Simulation summary

Formula  Symmetry  System  Method  Average volume per atom [Å³ per atom]  measured
MgGeO$_{3}$  R32  at 8 gigapascals  SevenNet-0+D3(BJ) (machine-learned potential)  9.3  MgGeO3 (C2/c) at ambient pressure: volume 10.88 Å³/atom (293 K, diffraction)
HfTiGe$_{2}$  Cmmm  +3% [010] uniaxial strain  vdW-DF-C09  17.6  -